Calculated properties

We ran HSE06+D3(BJ) on the (10-10) wurtzite InAs surface (t_film = 7.4 Å) and found that its calculated E_g (direct) is 1.459 eV. When InAs (wurtzite, P63mc) is measured, the band gap is 0.44 eV (nanostructure, 300 K, polarized photocurrent spectroscopy).